Computed values

Calculations on AlVC2 (R3m) with PET-OMat-S (machine-learned potential) yield an arithmetic mean of the Voigt and Reuss shear moduli of 56.02 GPa, a Young's modulus (Voigt–Reuss–Hill average) of 150.8 GPa, a C<sub>11</sub> of 255.0 GPa, a C<sub>12</sub> of 131.0 GPa, a C<sub>13</sub> of 112.0 GPa and a C<sub>33</sub> of 254.2 GPa.
Calculations on BaSnO3 (R32) with GGA-PBE yield a formation energy from the elements of -1.95 eV atom⁻¹.
With optB88-vdW, we obtain for CaHgBiF (P4/nmm, #129) a formation energy from the elements of -1.79 eV atom⁻¹.
Calculations on NaZnCO3F (P-6m2) (at 2 GPa) with r²SCAN (remark: doubtful) yield a hole effective mass (harmonic mean over directions) of 2.484 mₑ.
Calculations on SrPbBiTaO<sub>6</sub> (Amm2, #38) (Amm2 order with 0% unlike pairs) with GGA-PBEsol yield a density of 7.837 g/cm3, an average distance from each atom to its closest neighbor of 2.076 Å, a lattice parameter a of 16.23 Å, a b-axis lattice constant of 6.259 Å and a unit-cell parameter c of 6.512 Å.
With Stillinger-Weber (force field), we obtain for Zn<sub>3</sub>S<sub>2</sub>Se (P3m1, #156) (-4.5% biaxial strain in the (0001) plane) an atomic volume of 19.9 Å³/atom.
With DFT-LDA, we obtain for NiAs-type titanium monoarsenide (+0.8% biaxial strain in the (0001) plane) an atomic volume of 16.9 Å³/atom.
Calculations on ZnRuP2 (R3m) with GGA-PBEsol yield a formation energy from the elements of -0.01 eV atom⁻¹.
With mBJ, we obtain for ordered ScGa<sub>0.5</sub>Al<sub>0.5</sub>O<sub>3</sub> (P-6m2, #187) an effective mass of electrons of 0.70 mₑ.
Calculations on NiVAs<sub>2</sub> (Pmn2<sub>1</sub>, #31) with GGA-PBEsol yield a lattice parameter a of 3.367 Å, a b-axis lattice constant of 5.539 Å, a unit-cell parameter c of 6.147 Å, a density of 7.517 g/cm3, an average distance from each atom to its closest neighbor of 2.393 Å and a d<sub>min</sub>(Ni–first shell) of 2.400 Å.
With GW (G0W0@PBE), we obtain for zinc-blende BeS (F-43m) (+1.5% uniaxial strain along [001]) a calculated lowest direct band-gap energy E<sub>dir</sub> of 7.146 eV.
With r²SCAN, we obtain for ordered In<sub>1.5</sub>Al<sub>0.5</sub>BN<sub>3</sub> (Cm, #8) (at 10 GPa) an atomic volume of 10.6 Å³/atom.
Calculations on La<sub>2</sub>CH<sub>2</sub> (I-4m2, #119) with PET-OMAD-S (machine-learned potential) (remark: without LO-TO splitting) yield a highest-frequency Γ mode without LO–TO splitting of 1237 1/cm.
Calculations on cubic palladium diselenide (+1.5% biaxial strain in the (001) plane) with rVV10 yield a density of 6.839 g/cm3, an average distance from each atom to its closest neighbor of 2.513 Å, a d<sub>min</sub>(Se–first shell) of 2.463 Å, a longest Se bond length in the first coordination shell of 2.693 Å and a lattice strain Δd/d<sub>0</sub> of the (001) planes of -1.994 %. As measured, unstrained PdSe2 (distorted pyrite-type orthorhombic, Pbca) has a density of 6.77 g/cm³.
With WC, we obtain for ordered TaMo<sub>0.5</sub>W<sub>0.5</sub>Si<sub>4</sub> (C222, #21) (remark: doubtful: it includes the strain energy of another functional's geometry) a formation energy from the elements of -0.42 eV atom⁻¹.
Calculations on a sheet of GeS (+1.5% biaxial strain in its plane) with PBE+D3(BJ) yield an energy relative to the unstrained structure of 3.648 meV atom⁻¹ and an average in-plane stress σ<sub>2D</sub> (+ tensile, − compressive) of 0.944 N/m.
With r²SCAN, we obtain for ZrMoC<sub>2</sub> (P4/mmm, #123) (+1.5% biaxial strain in the (001) plane, other dimensions held) a density of states within about 0.2 eV of the Fermi energy of 0.427 states/eV per atom, an average Fermi velocity of 6.340 10⁵ m/s and an average in-plane stress (σ<sub>xx</sub> + σ<sub>yy</sub>)/2 (tensile > 0) of 9.661 GPa.
With GGA-PBE, we obtain for Mg<sub>8</sub>Cr<sub>2</sub>Ir<sub>15</sub> (C2/m, #12) an atomic volume of 16.5 Å³/atom.
Calculations on BaPbZr2O6 (P4/mmm) with GGA-PBEsol yield an atomic volume of 14.4 Å³/atom.
Calculations on ordered GaHf<sub>0.5</sub>Zr<sub>0.5</sub>P<sub>2</sub>F (Imm2, #44) (at 8 GPa) with PBE0 yield a calculated bandgap energy of 0.00 eV.
Calculations on fluorite-type cobalt disilicide (Fm-3m, #225) (-1.5% biaxial strain in the (001) plane) with GFN1-xTB (tight binding) yield an atomic volume of 13.6 Å³/atom. When unstrained CoSi2 (Fm-3m) is measured, the volume is 12.87 Å³/atom (diffraction).
With r²SCAN, we obtain for ordered Ge<sub>0.375</sub>Si<sub>0.625</sub> (Cm, #8) (at 8 GPa) a lattice parameter a of 14.15 Å, a b-axis lattice constant of 3.789 Å, a unit-cell parameter c of 6.552 Å, a density of 3.823 g/cm3, an average distance from each atom to its closest neighbor of 2.316 Å and a d<sub>min</sub>(Ge–first shell) of 2.326 Å.
Calculations on Zr<sub>2</sub>SnHfO<sub>8</sub> (I-42m, #121) with GGA-PBE yield a formation energy from the elements of -2.92 eV atom⁻¹.
Calculations on Ti5CoAl10 (P4mm) with PET-OMat-S (machine-learned potential) (remark: without LO-TO splitting) yield a highest-frequency Γ mode without LO–TO splitting of 372 1/cm.
With GGA-PBEsol, we obtain for Fe (elemental iron) (I4/mmm, #139) (-0.5% biaxial strain in the (001) plane) a density of states within about 0.4 eV of the Fermi energy of 1.299 states/eV per atom, a largest on-site spin moment of 1.264 μB, an energy relative to the unstrained structure of 0.922 meV atom⁻¹ and an average in-plane stress (σ<sub>xx</sub> + σ<sub>yy</sub>)/2 (tensile > 0) of -2.780 GPa. Experimentally, unstrained Fe (γ (fcc), Fm-3m) has an ordered moment of 0.7 μB (for Fe, approximate, metastable γ-Fe at low temperature).
Calculations on NiCu<sub>2</sub>Al (Cmmm, #65) (+1.5% biaxial strain in the (010) plane) with GGA-PBE yield a longest Al bond length in the first coordination shell of 2.757 Å and a lattice strain Δd/d<sub>0</sub> of the (010) planes of -2.597 %.
Calculations on a two-dimensional crystal of Sb<sub>2</sub>SeTe<sub>2</sub> (+3% uniaxial strain along a shortest lattice vector) with DFT-LDA yield a calculated bandgap energy of 0.39 eV.
Calculations on RbNb<sub>4</sub>O<sub>5</sub>F (P4/mmm, #123) with GGA-PBEsol yield a formation energy from the elements of -2.44 eV atom⁻¹.
Calculations on NbV<sub>2</sub>MoO<sub>6</sub> (R3, #146) with RPBE (remark: doubtful) yield a net magnetization of 0.30 Bohr magnetons per atom.
With r²SCAN, we obtain for PtZnSi (F-43m) a density of states within about 0.2 eV of the Fermi energy of 0.371 states/eV per atom and an average Fermi velocity of 10.61 10⁵ m/s.
With SevenNet-l3i5 (machine-learned potential), we obtain for ordered Sn<sub>0.2</sub>Si<sub>0.3</sub>Ge<sub>0.5</sub> (R3m, #160) (-1.5% uniaxial strain along [1-100]) an energy relative to the unstrained structure of 1.272 meV atom⁻¹ and a σ<sub>uniaxial</sub> (tensile > 0) of -1.106 GPa.
Calculations on RuPtGeSi (Pmn2<sub>1</sub>, #31) with r²SCAN yield an atomic volume of 14.8 Å³/atom.